Compound	Symmetry	observed	Method	Result
HHgOF	Pnma	HHgOF (P212121): volume = 12.59 Å³/atom (diffraction)	SevenNet-l3i5 (machine-learned potential)	volume 14.0 Å³/atom
HgS2Zn	P3m1	-	PET-OMAD-S (machine-learned potential)	energy of formation -0.47 eV/atom
Cr2Ru	Fd-3m	-	RPA@r2SCAN	energy of formation 0.06 eV/atom
RbAuH2	R-3m	-	GGA-PBEsol	mean electron mass 0.55 m_e